DFT results

Within SCAN, zinc-blende InP (space group F-43m, no. 216) (+2% (001) biaxial strain) is found to have an atomic volume of 25.9 Å3/atom. In experiments on unstrained InP (F-43m), the volume is 25.03 Å³/atom (diffraction).
Within EAM (force field), Cu (space group Fm-3m, no. 225) is found to have an atomic volume of 11.8 Å3/atom. Experimentally, it has a volume of 11.81 Å³/atom (diffraction).